Simulation summary

Task: estimate the HSE06 hybrid DFT result for an Ag-for-Ga substitution (Ag<sub>Ga</sub>) in Ta<sub>2</sub>GaC MAX phase (1/8 substitution).
Answer: near-Fermi-level density of states (DOS, window half-width ≈ 0.4 eV) 0.292 states/eV per atom

Q: What does r2SCAN meta-GGA give for an O-for-P substitution (O<sub>P</sub>) (site 3 of 3) in Ga<sub>4</sub>Al<sub>3</sub>P<sub>7</sub> in R3, No. 146 (1/21 substitution)?
A: The lattice parameter along the a axis is 10.16 Å, the cell parameter along the c axis is 9.397 Å, the average of the 4 shortest interatomic distances from the doping site is 2.133 Å and the change in average atomic volume is -1.918 %.

Task: estimate the rVV10 result for Ti<sub>2</sub>MnTe<sub>6</sub> in C2/m, No. 12 (remark: without LO-TO splitting).
Answer: maximum zone-center phonon frequency (no LO-TO splitting) 241 cm⁻¹

Q: What does DFT (PBEsol) give for a (101)-oriented Ca<sub>5</sub>Mg<sub>4</sub>Y surface in P4/mmm, No. 123 (11.4-Å-thick slab)?
A: The WF is 3.06 eV.

Q: What does HSE06 hybrid DFT give for neutral Kr in an interstitial position (Kr<sub>i</sub>) in BaMg<sub>2</sub>MnSe<sub>4</sub> in Cmcm, No. 63 (supercell of 32 atoms)?
A: The theoretical largest eigenvalue gap in the neighborhood of the Fermi level is 2.416 eV, the theoretical highest occupied to lowest unoccupied eigenvalue gap is 2.416 eV, the total spin magnetic moment of the cell is 0.000 μB and the maximum site-projected spin moment is 4.406 μB.

Task: estimate the HSEsol result for a (111)-oriented IrPt<sub>3</sub> surface in Pm-3m, No. 221 (13.5-Å-thick slab).
Answer: theoretical energy band gap 0.00 eV

Q: What does r2SCAN+D3(BJ) give for a 2D slab of GaS<sub>2</sub> in P-1, No. 2 (2 ML)?
A: The directionally averaged hole effective mass (harmonic mean) is 3.068 m_e.

Task: estimate the r2SCAN meta-GGA result for Ti substituting for Lu (site 2 of 2) in Lu2TaNbO8 in P2 (1 in 4).
Answer: lattice parameter along the a axis 4.921 Å, lattice parameter b 5.713 Å, cell parameter along the c axis 5.177 Å, average of the 8 shortest interatomic distances from the doping site 2.370 Å and change in average atomic volume 2.519 %

Q: What does HSE06 hybrid DFT give for a neutral Si-on-Co antisite (next to 4 Co, 4 Ir and 5 Si) in IrCo3Si2 in Pmc21 (24-atom cell, from the pure elements) (remark: doubtful: it includes the strain energy of another functional's geometry)?
A: The formation energy is 0.41 eV.

Q: What does DFT (PBEsol) give for a (101)-oriented CuInSn surface in P4<sub>2</sub>/mmc, No. 131 (3.6-Å-thick slab)?
A: The near-Fermi-level density of states (DOS, window half-width ≈ 0.2 eV) is 0.494 states/eV per atom.

Task: estimate the HSE06+D3(BJ) result for a neutral Te vacancy (site 4 of 7) in Zr3TiSeTe7 in P3m1 (36-atom cell).
Answer: near-Fermi-level density of states (DOS, window half-width ≈ 0.4 eV) 0.371 states/eV per atom

Q: What does HISS give for La<sub>3</sub>Sc<sub>2</sub>Ge<sub>3</sub> in P6<sub>3</sub>/mcm, No. 193?
A: The near-Fermi-level density of states (DOS, window half-width ≈ 0.4 eV) is 0.754 states/eV per atom.

Q: What does r2SCAN meta-GGA give for Ni<sub>2</sub>CoRu<sub>3</sub>Si<sub>4</sub> in P2/m, No. 10?
A: The average bond length from Co to its 10 closest atoms is 2.449 Å and the average bond length from Ru to its 10 closest atoms is 2.506 Å.

Task: estimate the r2SCAN meta-GGA result for Hf<sub>2</sub>Ta<sub>2</sub>WC<sub>5</sub> in R-3m, No. 166.
Answer: lattice parameter along the a axis 3.193 Å and cell parameter along the c axis 38.91 Å

Task: estimate the DFT (PBEsol) result for a Pd-for-Pt substitution (Pd<sub>Pt</sub>) in Sr<sub>6</sub>PtNi in P-31c, No. 163 (1/4 substitution).
Answer: substitution energy E<sub>sub</sub> 0.65 eV

Task: estimate the HSE06+D3(BJ) result for Ge<sub>2</sub>SSe<sub>3</sub> in P-1, No. 2.
Answer: theoretical energy band gap 0.00 eV

Task: estimate the HSE06 hybrid DFT result for layered perovskite Sr<sub>2</sub>TiO<sub>4</sub>.
Answer: theoretical largest eigenvalue gap in the neighborhood of the Fermi level 3.531 eV and theoretical highest occupied to lowest unoccupied eigenvalue gap 3.531 eV
Experiment gives it a band gap of 3.5 eV (powder, UV-Vis against BaSO4).

Task: estimate the r2SCAN+D4 result for a neutral native Zn interstitial (Zn<sub>i</sub>) in ZnTe in P-3m1, No. 164 (supercell of 36 atoms).
Answer: theoretical highest occupied to lowest unoccupied eigenvalue gap 0.000 eV

Task: estimate the HSE06 hybrid DFT result for Na2GaI3 in C2/m.
Answer: lattice parameter along the a axis 8.027 Å, lattice parameter b 13.93 Å and cell parameter along the c axis 4.628 Å

Q: What does r2SCAN meta-GGA give for a (010)-oriented La<sub>3</sub>Ni<sub>4</sub>Si<sub>2</sub> surface in C2/m, No. 12 (4.0-Å-thick slab)?
A: The WF is 2.78 eV.

Q: What does r2SCAN meta-GGA give for Sc5GaN6 in C2/m?
A: The shortest interatomic distance d<sub>min</sub> is 2.219 Å.

Task: estimate the DFT-LDA result for a (110)-oriented Ta<sub>3</sub>In surface in P4/mmm, No. 123 (7.2-Å-thick slab).
Answer: near-Fermi-level density of states (DOS, window half-width ≈ 0.2 eV) 1.030 states/eV per atom

Q: What does HSE06+D3(BJ) give for Sn<sub>3</sub>Se<sub>2</sub>S<sub>4</sub> in Cm, No. 8 (remark: doubtful: it includes the strain energy of another functional's geometry)?
A: The alloy formation enthalpy from the R-3m parent compounds SnS<sub>2</sub> and SnSe<sub>2</sub> is 8.572 meV atom⁻¹.

Q: What does mBEEF give for a sheet of ZrSHCl in R3m (1 layer) (remark: doubtful: it includes the strain energy of another functional's geometry)?
A: The formation energy from the elements is -1.43 eV per atom.

Task: estimate the r2SCAN meta-GGA result for a Hf-for-Zr substitution (Hf<sub>Zr</sub>) (next to 12 Zn and 4 Zr) in ScZr<sub>3</sub>Zn<sub>8</sub> in P3m1, No. 156 (1/9 substitution).
Answer: near-Fermi-level density of states (DOS, window half-width ≈ 0.4 eV) 0.866 states/eV per atom

Q: What does DFT (PBEsol) give for a Pd-for-Pt substitution (Pd<sub>Pt</sub>) in Ba<sub>2</sub>CoPtO<sub>6</sub> in I4/mmm, No. 139 (1/4 substitution) (remark: not the ground state)?
A: The lattice parameter along the a axis is 5.623 Å, the cell parameter along the c axis is 7.952 Å, the average of the 6 shortest interatomic distances from the doping site is 2.050 Å and the change in average atomic volume is -0.253 %.

Task: estimate the HISS+SOC result for a (100) thin film of AuIn<sub>3</sub> (thickness ≈ 10 Å).
Answer: theoretical energy band gap 0.00 eV

Q: What does MS0 give for a neutral native La interstitial (La<sub>i</sub>) in SrLa<sub>3</sub>Al<sub>8</sub> in Cm, No. 8 (supercell of 36 atoms)?
A: The near-Fermi-level density of states (DOS, window half-width ≈ 0.4 eV) is 0.494 states/eV per atom.

Task: estimate the r2SCAN meta-GGA result for Ca<sub>2</sub>PdCuAl<sub>4</sub> in Amm2, No. 38.
Answer: lattice parameter along the a axis 7.178 Å, lattice parameter b 4.160 Å, cell parameter along the c axis 10.47 Å, mass per unit volume 3.803 g/cm3, average nearest-neighbor distance 2.614 Å and shortest interatomic distance d<sub>min</sub> 2.488 Å

Task: estimate the DFT-LDA result for a (110)-oriented Y<sub>3</sub>AlN surface in Cmcm, No. 63 (10.2-Å-thick slab).
Answer: WF 2.90 eV

Q: What does v2-sregTM give for neutral C in an interstitial position (C<sub>i</sub>) in CoPtPdNi in I-4m2, No. 119 (supercell of 32 atoms) (remark: doubtful)?
A: The total spin magnetic moment of the cell is 23.88 μB.

Q: What does HSE06 hybrid DFT give for Y<sub>6</sub>RuIn<sub>2</sub> in P31m, No. 157 (remark: doubtful: the cell's symmetry or starting geometry may have kept it from a lower structure)?
A: The near-Fermi-level density of states (DOS, window half-width ≈ 0.4 eV) is 0.890 states/eV per atom.